Simulation summary

r2SCAN+D3 run on CsCu2I3 in Cmcm finished: ΔH_f = -0.70 eV/atom
revPBE+D3 run on Bi2MnTe4 in R-3m (remark: D3 may have made this false; in its own antiferromagnetic order) finished: net magnetization = 0.00 μB/atom
rVV10 run on CsCl-type YRh finished: ΔH_f = -0.86 eV/atom; vs measured: formation enthalpy = -0.789 eV/atom
revPBE+D3 run on beta-brass (CuZn) in Pm-3m finished: elastic stiffness constant C33 = 154 GPa, elastic stiffness constant C44 = 115 GPa, elastic stiffness constant C66 = 115 GPa; vs measured: C44 = 82.4 GPa (single crystal)
optB86b-vdW run on Cd4As2I3 in Pa-3 finished: V/N = 31.0 Å3/atom; vs measured: volume = 30.46 Å³/atom (diffraction)
B3LYP run on Rb3Nb2AsSe11 in Cc finished: cell length a = 15.762 Å, b = 14.258 Å, c-axis lattice parameter = 10.501 Å, unit-cell angle β = 98.35 degrees
LAK, under hydrostatic pressure run on MnWO4 in P2/c finished: bulk elastic modulus = 135 GPa; vs measured: bulk modulus = 131 GPa (single crystal, high-pressure single-crystal diffraction of Macavei and Schulz)
vdW-DF2 run on omeiite (OsAs2) in Pnnm finished: ΔH_f = -0.04 eV/atom
PET-OMAD, Reuss's bound at 300 K, on a structure that the potential relaxed and DFT didn't run on scheelite-type CaMoO4 in I4_1/a finished: bulk elastic modulus = 74 GPa; vs measured: bulk modulus = 80.5 GPa (single crystal, 298 K, Reuss value from single-crystal elastic constants)
revTPSS run on SmRh2 in Fd-3m finished: ΔH_f = -0.65 eV/atom; vs measured: formation enthalpy = -197 kJ/mol (by direct synthesis calorimetry)
r2SCANh run on Ba2SmInTe5 in Cmc21, on the r2SCAN+rVV10 structure (remark: 4f levels left out) finished: theoretical bandgap energy = 1.48 eV
PBE run on distorted-rutile NbO2 in I4_1/a finished: optical dielectric constant = 12.8; vs measured: electronic permittivity = 7.2 (low-temperature phase (distorted rutile), in the basal plane, 298 K, IR reflectance oscillator fit)